Formula  Symmetry  Case  Method  Remark  Result  expt.
NbAlN2  P-3m1  neutral Nb-on-Al antisite, under +2.4% of biaxial strain in the (0001) plane (on the ordered crystal's own axes), 36-atom cell, from the pure elements  PET-OMAD-S (machine-learned potential)  -  energy of formation 0.75 eV  -
orthorhombic HfZr2N3  Immm  (001) facet, 9.7 Å thin film  DFT (PBE)  -  E_surf 2.44 J/m^2  -
trigonal Ti3Co3Ge2Si  P3  neutral germanium vacancy (next to 6 Co and 3 Ti), 27-site supercell, all Δμ = 0 relative to the elemental phases  PW91  doubtful: it includes the strain energy of another functional's geometry  energy of formation 2.12 eV  -
tetragonal CsPbBr3  I4/mcm  (100) facet, 4.2 Å thin film  HSE06@PBE  -  ionization potential (IP) 6.49 eV  CsPbBr3 (orthorhombic perovskite, Pnma): ionisation energy = 5.61 eV (film, UPS)